compound; symmetry; system; method; remark; result; measured
InAgCs2Cl6 double perovskite; Fm-3m; -; r²SCAN; -; bulk modulus 30 GPa; -
WMo2O6; P21/c; temperature: 300; r²SCAN; -; "share of the heat-carrying phonons' scattering that is by four-phonon collisions at 300 K by the Boltzmann equation in r2SCAN 1.7 %; free path beyond which half of the heat is carried at 300 K by the Boltzmann equation in r2SCAN 125.9 nm"; -
cubic In2O3; -; -; r²SCAN; -; "density-of-states mass of the electrons 0.21 mₑ; density-of-states mass of the holes 14.82 mₑ; electrons' least distance to the next band, among the states near their edge 4.11 eV; electron mass in the lightest direction 0.21 mₑ; electron mass in the heaviest direction 0.21 mₑ; distance from the electrons' edge to the other spin's 0.00 eV"; electron mass = 0.3 m_e (density-of-states)
perovskite HfBaS3; -; -; r2SCAN+rVV10; -; bulk modulus 82 GPa; -
DyAl3B4O12; R32; -; HSE06; 4f levels left out; calculated band gap 7.48 eV; -
magnesium cadmium selenide MgCd3Se4; I-42m; (102) facet; r2SCAN+rVV10; -; surface energy 0.52 J/m²; -
LaCoO3; R-3c; -; HSE06; -; "highest vibration at Γ, without the longitudinal shift, in HSE06 741 cm⁻¹; strength of the strongest infrared line in HSE06 1176 km/mol per formula unit; strength per volume of all the infrared lines in HSE06 98.88 km/mol per Å³; share of the strongest infrared line in the strength of all, in HSE06 22 %"; highest zone-centre phonon = 677 cm⁻¹ (Raman)
CaN6; Fddd; -; r²SCAN; -; bulk modulus 52 GPa; bulk modulus = 31 GPa
sodium hafnium zirconium nitride NaHf2ZrN4; R3m; -; r2SCAN with spin-orbit coupling; -; mean spin splitting at the Fermi level in r2SCAN 5 meV; -
strontium calcium oxide Sr5CaO6; C2/m; -; HSE06; -; energy of formation -2.79 eV per atom; -
magnesium zinc selenide MgZn3Se4; I-42m; -; AMSET without the carriers' screening of phonons (r2SCAN's bands fitted to HSE06's, with spin-orbit coupling); -; "share of polar phonons in the pure crystal's scattering of holes at 600 K 95 %; ratio of the best axis's peak power factor with holes at 600 K by AMSET to the worst axis's at that doping 1.0; peak power factor with holes at 600 K by AMSET along the best axis 10.1 μW/(cm K²); conductivity with 10¹⁹ holes per cm³ at 600 K by AMSET 16 S/cm; mobility with 10¹⁹ holes per cm³ at 600 K by AMSET 10 cm²/(V s)"; -
indium zirconium nitride InZr3N2; P6_3/mmc; -; r²SCAN; -; energy of formation -1.44 eV per atom; -
intermetallic Sc5Co2; C2/c; -; r²SCAN; -; "shear modulus 23 GPa; Young's modulus 63 GPa"; -
silver cadmium aluminum sulfide AgCd2AlS4; I-42m; -; DD-RSH-CAM with spin-orbit coupling; -; calculated excess of the least direct gap over the band gap by DD-RSH-CAM 0.03 eV; -
intermetallic RhCuGa2; Fm-3m; -; r²SCAN; -; bulk modulus 164 GPa; -
barium magnesium phosphide BaMg2P2; P-3m1; -; PBEsol, with HSE06's band energies; -; "acoustic phonons' share of the electrons' resistance, to the nearest 5% 10 %; momentum relaxation time of electrons 19 fs; electron mobility from full matrix elements, along the best axis 100 cm²/(V s); size of the Seebeck coefficient with 10¹⁸ electrons per cm³, by that model 480 μV/K; electrons' density-of-states mass on HSE06's bands 1.22 mₑ; acoustic phonons' share of the holes' resistance, to the nearest 5% 10 %"; -